Calculated properties

formula	space group	case	method	remark	result	experiment
L12 TiCo3	Pm-3m, #221	+1.5% uniaxial deformation along [111], cell otherwise fixed	DFT (PBEsol)	doubtful	density of electronic states g(E) within roughly 0.2 eV on either side of the Fermi level 1.254 states/eV per atom; near-EF spin polarization -53.57 %; axial stress under uniaxial loading (tensile positive) 5.019 GPa	-
Hf3 Rh4 V1	I4/mmm, #139	using the Nb3VRh4 cell parameters	HSE06 hybrid DFT	-	density of electronic states g(E) within roughly 0.2 eV on either side of the Fermi level 0.518 states/eV per atom; near-EF spin polarization -0.56 %	-
C3 Cr1 Ta1 W2	R3m, #160	3 GPa	r2SCAN meta-GGA	-	density of electronic states g(E) within roughly 0.2 eV on either side of the Fermi level 0.513 states/eV per atom	-
ZrFe5B2	Immm	no spin	TM	-	density of electronic states g(E) within roughly 0.2 eV on either side of the Fermi level 1.578 states/eV per atom	-
O4 U1 Y1	P4/mmm, #123	under biaxial strain of +2.4% in the (001) plane, other dimensions fixed	DFT (PBEsol)	doubtful	density of electronic states g(E) within roughly 0.2 eV on either side of the Fermi level 0.854 states/eV per atom; near-EF spin polarization 98.46 %	-
CuFeS2	I-4	+4.5% uniaxial strain along [001], other dimensions held	optB88-vdW	-	density of electronic states g(E) within roughly 0.2 eV on either side of the Fermi level 0.249 states/eV per atom; highest spin moment of any atom 2.920 Bohr magnetons	unstrained CuFeS2 (chalcopyrite, tetragonal, I-42d): ordered moment 3.85 μB (for Fe, powder neutron diffraction)
Ba1 N2 Y2	I4/mmm, #139	using the BaY2O2 cell parameters	r2SCAN meta-GGA	-	density of electronic states g(E) within roughly 0.2 eV on either side of the Fermi level 1.052 states/eV per atom	-
SnMo2S3Se3	P3m1	-	rev-vdW-DF2	-	density of electronic states g(E) within roughly 0.2 eV on either side of the Fermi level 0.222 states/eV per atom	-
ScCr4C4	I4/m	-	r2SCAN meta-GGA	-	density of electronic states g(E) within roughly 0.2 eV on either side of the Fermi level 0.744 states/eV per atom	-
C1 Co1 Ge1 Sc2	C2/m, #12	-	r2SCAN+rVV10	-	density of electronic states g(E) within roughly 0.2 eV on either side of the Fermi level 0.533 states/eV per atom	-
FePt5	C2/m	+2% biaxial strain in the (100) plane	MS-PBEl	-	density of electronic states g(E) within roughly 0.2 eV on either side of the Fermi level 1.019 states/eV per atom; near-EF spin polarization -7.06 %; highest spin moment of any atom 3.382 Bohr magnetons	-
Pb4 Pd1 Pt1 Sr2	Amm2, #38	-	DFT (PBEsol)	-	density of electronic states g(E) within roughly 0.2 eV on either side of the Fermi level 0.394 states/eV per atom	-
MgZrPd2	Cmmm	+1.5% biaxial strain in the (100) plane	mBEEF	-	density of electronic states g(E) within roughly 0.2 eV on either side of the Fermi level 0.634 states/eV per atom	-
Ru2 Y3 Zn4	C2/m, #12	+2% biaxial strain parallel to (001)	r2SCAN+D3(BJ)+SOC	-	density of electronic states g(E) within roughly 0.2 eV on either side of the Fermi level 0.612 states/eV per atom	-
InGaSb2	P4/mmm	-	DFT (PBEsol)	-	density of electronic states g(E) within roughly 0.2 eV on either side of the Fermi level 0.558 states/eV per atom; Fermi velocity averaged over the Fermi surface 8.979 10⁵ m/s	-
copper(II) oxide	R3m, #160	-	PBEsol+D3(BJ)	-	density of electronic states g(E) within roughly 0.2 eV on either side of the Fermi level 1.105 states/eV per atom	-